Calculated properties

- orthorhombic Al$_{3}$GaN$_{3}$P (Amm2, no. 38), at 1.5 GPa: HSE06 hybrid DFT calculated minimum direct band gap 0.396 eV
- tetragonal CuSrSeF (P4/nmm, no. 129), +2% uniaxial strain along [110]: HLE17 calculated minimum direct band gap 2.216 eV; vs measured: CuSrSeF (P4/nmm): band gap = 2.8 eV (film, UV-vis-NIR optical transmission)
- tetragonal Al$_{2}$CS (P$\bar{4}$m2, no. 115), at 6 GPa: M11 calculated minimum direct band gap 7.210 eV
- orthorhombic Cd$_{4}$MgS$_{2}$Se$_{3}$ (Imm2, no. 44): LAK calculated minimum direct band gap 1.821 eV
- hexagonal SnRuZr (P$\bar{6}$2m, no. 189): HSE12 (remark: doubtful) calculated minimum direct band gap 0.608 eV
- AlAs, +1.5% biaxial strain in the (110) plane, other dimensions held: evGW0@r2SCAN calculated minimum direct band gap 2.974 eV; vs measured: unstrained AlAs (F-43m): smallest direct gap = 3.0 eV (298 K)
- tetragonal CuAsN$_{2}$ (I$\bar{4}$2d, no. 122): GW (G₀W₀@HSE06) calculated minimum direct band gap 1.256 eV
- trigonal Ca$_{2}$NH (P$\bar{3}$m1, no. 164): GLLB-SC calculated minimum direct band gap 4.136 eV
- Ba2Sn3O8 (C2/m), +1.5% biaxial strain in the (001) plane: HISS calculated minimum direct band gap 5.329 eV, energy relative to the unstrained structure 3.204 meV per atom, mean in-plane stress (negative in compression) 2.111 GPa
- tetragonal CdKRbO$_{2}$ (I4mm, no. 107): M06-SX calculated minimum direct band gap 3.202 eV
- In3GaAl2N6 (P3m1), +2.4% biaxial strain in the (0001) plane, other dimensions held: HSE06 hybrid DFT calculated minimum direct band gap 1.569 eV, energy relative to the unstrained structure 17.37 meV per atom, mean in-plane stress (negative in compression) 8.463 GPa
- hexagonal perovskite barium nickelate, -3% [0001] uniaxial strain, lateral dimensions fixed: HSE06 hybrid DFT calculated minimum direct band gap 3.305 eV, energy relative to the unstrained structure 11.15 meV per atom, applied uniaxial stress (σ > 0 for tension) -9.271 GPa
- CaZn5Te6 (P3m1): r2SCANh calculated minimum direct band gap 2.169 eV
- orthorhombic Mg$_{2}$GeO$_{4}$ (Imma, no. 74), +2% uniaxial strain along [001]: HSE06 hybrid DFT calculated minimum direct band gap 4.950 eV, energy relative to the unstrained structure 2.275 meV per atom, applied uniaxial stress (σ > 0 for tension) 3.518 GPa; vs measured: Mg2GeO4 (spinel, Fd-3m): optical gap = 5.1 eV (film, spectroscopic ellipsometry)
- tetragonal Al$_{4}$NAs$_{2}$P (I$\bar{4}$, no. 82): GW (G₀W₀@HSE06) calculated minimum direct band gap 1.979 eV
- TeO3 (Pnna): HSE06 hybrid DFT calculated minimum direct band gap 3.307 eV
- cubic GaLiCs$_{2}$F$_{6}$ (Fm$\bar{3}$m, no. 225): MVS calculated minimum direct band gap 7.861 eV
- tetragonal GeSi$_{7}$ (I$\bar{4}$2m, no. 121), +2% biaxial strain in the (001) plane: HSE06 hybrid DFT calculated minimum direct band gap 0.970 eV
- orthorhombic AlIn$_{3}$As$_{4}$ (Pmm2, no. 25): r2SCAN+SOC calculated minimum direct band gap 0.523 eV
- ScAs3Se6 (R3m), on the lattice of ScSb3Se6: HSE06+D3(BJ) calculated minimum direct band gap 1.100 eV
- tetragonal MoZn$_{3}$N$_{4}$ (I$\bar{4}$2m, no. 121): DFT-LDA calculated minimum direct band gap 1.695 eV
- tetragonal CdNa$_{2}$GeS$_{4}$ (I$\bar{4}$, no. 82): HSE06 hybrid DFT calculated minimum direct band gap 3.464 eV, VRH shear modulus G 11.26 GPa, Young's modulus (Voigt–Reuss–Hill average) 30.45 GPa, c$_{11}$ 58.26 GPa, c$_{12}$ 26.50 GPa, c$_{13}$ 31.49 GPa
- rhombohedral In$_{2}$CdSiO$_{6}$ (R3, no. 146), on the lattice of ZnIn2SiO6: MVS calculated minimum direct band gap 3.131 eV
- rhombohedral As$_{3}$SbSe$_{2}$Te$_{4}$ (R3m, no. 160): HISS calculated minimum direct band gap 0.515 eV